Simulation summary

crystal  symmetry  case  method  remark  result  experiment
tetragonal BaCaRuO4  I4mm, tetragonal  -2% biaxial strain in the (001) plane  GGA-PBEsol  -  near-Fermi-level density of states (DOS, window half-width ≈ 0.2 eV) 0.445 states/eV per atom; strain energy 12.72 meV/atom; direction-averaged in-plane stress σip (positive for tension) -7.924 GPa  -
hexagonal Ni2In  P63/mmc  at 6 GPa  SCAN  doubtful: the average over energy may be far from the value at the Fermi level itself, and can even change the other way  near-Fermi-level density of states (DOS, window half-width ≈ 0.2 eV) 0.624 states/eV per atom  -
rhombohedral Li2Ag4ZnPb  R-3m, rhombohedral  -  GGA-PBEsol  -  near-Fermi-level density of states (DOS, window half-width ≈ 0.2 eV) 0.277 states/eV per atom  -
ZnSnBi2  R3m  -  MS2  -  near-Fermi-level density of states (DOS, window half-width ≈ 0.2 eV) 0.155 states/eV per atom; mean Fermi velocity ⟨vF⟩ 6.201 10⁵ m/s  -
orthorhombic VMoGe2Si2  F222, orthorhombic  on the lattice of TiMoGe2Si2  AM05  -  near-Fermi-level density of states (DOS, window half-width ≈ 0.2 eV) 0.591 states/eV per atom  -
trigonal Hf2MoCN2  P3m1, trigonal  -1.5% biaxial strain in the (0001) plane, other dimensions held  revPBE  -  near-Fermi-level density of states (DOS, window half-width ≈ 0.2 eV) 0.342 states/eV per atom  -
TiGeSi  C2/c  -1.6% biaxial strain in the (001) plane  BLYP  -  near-Fermi-level density of states (DOS, window half-width ≈ 0.2 eV) 0.383 states/eV per atom; strain energy 5.592 meV/atom; direction-averaged in-plane stress σip (positive for tension) -3.478 GPa  -
MoH  P42/mmc  -  DFT-LDA  -  near-Fermi-level density of states (DOS, window half-width ≈ 0.2 eV) 0.548 states/eV per atom; mean Fermi velocity ⟨vF⟩ 4.967 10⁵ m/s  -
PdFe2  P63/mmc  -  WC  -  near-Fermi-level density of states (DOS, window half-width ≈ 0.2 eV) 1.157 states/eV per atom; electron spin polarization in an energy window around EF -74.37 %; largest single-site spin moment (m_max) 2.874 Bohr magnetons  -
orthorhombic Ti2TaVSi4  Pmmm, orthorhombic  -1.2% uniaxial strain along [100]  GGA-PBEsol  -  near-Fermi-level density of states (DOS, window half-width ≈ 0.2 eV) 0.575 states/eV per atom; strain energy 0.973 meV/atom; uniaxial stress (+ tensile, − compressive) -1.688 GPa  -
AlB2-type VB2  -  -  SCAN  -  near-Fermi-level density of states (DOS, window half-width ≈ 0.2 eV) 0.381 states/eV per atom; mean Fermi velocity ⟨vF⟩ 5.093 10⁵ m/s  -
β′-MgAg  -  at 8 GPa  vdW-DF-C09  -  near-Fermi-level density of states (DOS, window half-width ≈ 0.2 eV) 0.256 states/eV per atom; mean Fermi velocity ⟨vF⟩ 13.67 10⁵ m/s  -
B2 AlRu  -  -  GGA-PBE  -  near-Fermi-level density of states (DOS, window half-width ≈ 0.2 eV) 0.781 states/eV per atom; mean Fermi velocity ⟨vF⟩ 5.632 10⁵ m/s  -
hexagonal InS  P63/mmc, hexagonal  started as wurtzite  optB86b-vdW  -  near-Fermi-level density of states (DOS, window half-width ≈ 0.2 eV) 0.490 states/eV per atom; mean Fermi velocity ⟨vF⟩ 5.672 10⁵ m/s; energy relative to the P63/mmc phase 193.6 meV/atom  -
hcp Ni  P63/mmc  -  r²SCAN  -  near-Fermi-level density of states (DOS, window half-width ≈ 0.2 eV) 1.493 states/eV per atom; electron spin polarization in an energy window around EF -80.97 %; largest single-site spin moment (m_max) 0.721 Bohr magnetons  Ni (Fm-3m): ordered moment 0.62 μB (for Ni, neutron scattering)
perovskite Ti3AlC  -  at 2 GPa  GGA-PBE  -  near-Fermi-level density of states (DOS, window half-width ≈ 0.2 eV) 0.571 states/eV per atom  -
D022 TaAl3  -  -  GGA-PBE  -  near-Fermi-level density of states (DOS, window half-width ≈ 0.2 eV) 0.162 states/eV per atom; mean Fermi velocity ⟨vF⟩ 3.405 10⁵ m/s  -
trigonal Ag2Al3  P-3m1, trigonal  -4.5% uniaxial strain along [0001]  DFT-LDA  -  near-Fermi-level density of states (DOS, window half-width ≈ 0.2 eV) 0.342 states/eV per atom  -
hexagonal Ca2Ge  P63/mmc, hexagonal  -  TPSS  -  near-Fermi-level density of states (DOS, window half-width ≈ 0.2 eV) 0.081 states/eV per atom  -
cubic Mn3Ga  Pm-3m, cubic  -  AM05  -  near-Fermi-level density of states (DOS, window half-width ≈ 0.2 eV) 1.400 states/eV per atom; mean Fermi velocity ⟨vF⟩ 2.011 10⁵ m/s; electron spin polarization in an energy window around EF 47.87 %; largest single-site spin moment (m_max) 1.441 Bohr magnetons  Mn3Ga (I4/mmm): ordered moment 3 μB (powder, for Mn, neutron diffraction)
tetragonal Al2PN  P-4m2, tetragonal  -  PBE+D3  doubtful  near-Fermi-level density of states (DOS, window half-width ≈ 0.2 eV) 0.081 states/eV per atom  -
rhombohedral Ti2Nb3N5  R-3m, rhombohedral  -  GGA-PBEsol  -  near-Fermi-level density of states (DOS, window half-width ≈ 0.2 eV) 0.447 states/eV per atom  -
orthorhombic P  Cmce, orthorhombic  at 2 GPa  r2SCAN+D3(BJ)  doubtful: it relaxed to a cell whose proportions differ from the given one's by over 8%  near-Fermi-level density of states (DOS, window half-width ≈ 0.2 eV) 0.024 states/eV per atom  -
LaI2  -  two-dimensional crystal, +3.2% biaxial strain in its plane  r²SCAN  -  near-Fermi-level density of states (DOS, window half-width ≈ 0.2 eV) 0.439 states/eV per atom; strain energy 22.01 meV/atom; average in-plane stress σ2D (+ tensile, − compressive) 1.914 N/m  -
LaAs  P63/mmc  at 1 GPa  GGA-PBEsol  doubtful  near-Fermi-level density of states (DOS, window half-width ≈ 0.2 eV) 0.099 states/eV per atom  -
tetragonal PtNi2Si6  I4/mmm, tetragonal  at 4.5 GPa  LDA (VWN)  -  near-Fermi-level density of states (DOS, window half-width ≈ 0.2 eV) 0.282 states/eV per atom  -
B20 AlPt  -  -  GGA-PBE  doubtful  near-Fermi-level density of states (DOS, window half-width ≈ 0.2 eV) 0.165 states/eV per atom  -
orthorhombic CoAl2  Cmmm, orthorhombic  on the lattice of TiAl2  GGA-PBE  -  near-Fermi-level density of states (DOS, window half-width ≈ 0.2 eV) 0.717 states/eV per atom  -
cubic PtNiSi  F-43m, cubic  -  WC  -  near-Fermi-level density of states (DOS, window half-width ≈ 0.2 eV) 0.532 states/eV per atom; mean Fermi velocity ⟨vF⟩ 5.494 10⁵ m/s  -
hexagonal GeC  P-6m2, hexagonal  -  DFT-LDA  -  near-Fermi-level density of states (DOS, window half-width ≈ 0.2 eV) 0.377 states/eV per atom; mean Fermi velocity ⟨vF⟩ 9.913 10⁵ m/s  -
epsilon-ZrH2  I4/mmm, tetragonal  -  GGA-PBEsol  -  near-Fermi-level density of states (DOS, window half-width ≈ 0.2 eV) 0.196 states/eV per atom; mean Fermi velocity ⟨vF⟩ 4.595 10⁵ m/s; modulus of rigidity (Hill average) 33.17 GPa; isotropic Young's modulus in the Voigt–Reuss–Hill (VRH) scheme 92.28 GPa; single-crystal elastic constant C11 240.5 GPa; single-crystal elastic constant C12 100.0 GPa  -
NbW3S8  -  two-dimensional crystal, -1.2% uniaxial strain along a shortest lattice vector  r²SCAN  -  near-Fermi-level density of states (DOS, window half-width ≈ 0.2 eV) 0.301 states/eV per atom  -